Computed values

* Rb2Cu2TiS4 (space group P42/mcm): PBE unit-cell parameter a 5.647 angstrom, c-axis length 13.441 angstrom; vs experiment: a = 5.605, c = 13.154 Å (153 K, X-ray diffraction)
* Th3P4-type Nd3Te4: HSEsol (remark: 4f levels left out) calculated energy gap 0.00 eV
* BaGa2Ge2O8 (space group P21/c): HSEsol E_f -2.18 eV/atom
* cubic pyrochlore Re2Cd2O7: r2SCAN+D4 (remark: in its own antiferromagnetic order) magnetization M 0.00 Bohr magnetons per atom
* monoclinic chlorate of potash: r2SCAN E_f -0.76 eV/atom; vs experiment: formation enthalpy = -397.73 kJ/mol (298.15 K)
* alpha-tungsten hexachloride: rev-vdW-DF2 E_f -1.04 eV/atom; vs experiment: formation enthalpy = -602.5 kJ/mol (298 K)
* 1T-PtS2 (space group P-3m1): BLYP (remark: it relaxed far from the starting structure) E_f -0.36 eV/atom; vs experiment: formation enthalpy = -108.8 kJ/mol, or -0.3759 eV/atom
* FeI2 (space group P-3m1): B3LYP (remark: it relaxed far from the starting structure) E_f -0.58 eV/atom; vs experiment: formation enthalpy = -113 kJ/mol (298 K)
* orthorhombic lead(II) chloride, cell and ions relaxed in r2SCAN+rVV10: G0W0 from PBE calculated minimum direct energy gap 5.46 eV; vs experiment: band gap = 4.86 eV (probably a direct gap, at an unstated temperature, from optical spectra, on microcrystals embedded in NaCl)
* PdK2Se10 (space group Pbam, orthorhombic), cell and ions relaxed in r2SCAN+rVV10: HSE06 calculated minimum direct energy gap 1.61 eV
* orthorhombic LaScO3 (space group Pnma): B3LYP calculated energy gap 6.06 eV; vs experiment: band gap = 6.0 eV (onset of optical conductivity)
* InYBa2Se5 (space group Cmc21, orthorhombic): HSE06 calculated minimum direct energy gap 2.11 eV; vs experiment: band gap = 2.31 eV (powder, diffuse reflectance)